Computed values

At the WC level, tetragonal Al6PtCoRu4 (P4/mmm) shows a calculated band gap of 0.00 eV.
According to HSE06+D3, BiInS3 (R3m) (on the lattice of BiInSe3) has a calculated band gap of 1.84 eV. Measurements on BiInS3 (Pnma) find a band gap of 1.3 eV (film, 500 nm, optical absorption).
According to mBJ, monoclinic MnCdSe2 (Cm) (-1.6% isotropic strain within the (001) plane) has a calculated band gap of 2.11 eV.
At the DD-RSH-CAM level, monoclinic KCsI2O6 (Pm) (+1.5% isotropic strain within the (001) plane) shows a calculated band gap of 5.98 eV.
At the HSE06 level, monoclinic SiGe5O12 (Cm) (at p = 4.5 GPa) shows a calculated band gap of 5.60 eV.
At the vdW-DF-cx level, cinnabar (HgS) (P3221) shows a calculated band gap of 0.64 eV. In experiments on HgS (P3221), the band gap is 2.0 eV (α (cinnabar, hexagonal)).
According to r2SCAN, rhombohedral Al2CuTi2 (R3m) (ε_[0001] = +1%, uniaxial) has a calculated band gap of 0.00 eV.
According to r2SCAN, tetragonal CaC4O4 (I41/amd) (+1.6% [100] uniaxial strain, lateral dimensions fixed) has a calculated band gap of 4.24 eV.
According to PBEsol, Ti3VC2P2 (P3m1) has a calculated band gap of 0.00 eV.
According to HSE06, hexagonal ZnCaSi (P-6m2) has a calculated band gap of 0.00 eV.
According to HSE06, orthorhombic Al2Ni2PtCu (Amm2) has a calculated band gap of 0.00 eV.
At the HSE06 level, monoclinic ZnPbMg2Te4 (Pm) shows a calculated band gap of 1.27 eV.
According to HSE06, Ti2ZrMoSe8 (C2/m) has a calculated band gap of 0.00 eV.
According to revPBE0, cubic TiMgF6 (Fm-3m) has a calculated band gap of 7.58 eV.
At the PBEsol level, Ca4H6BrCl (C2/m) shows a calculated band gap of 1.35 eV.
At the TM level, ZrIrSi (P-62m) shows a calculated band gap of 0.00 eV. Experimentally, ZrIrSi (C37 (Co2Si type), Pnma) has a band gap of 0 eV (a metal, no gap).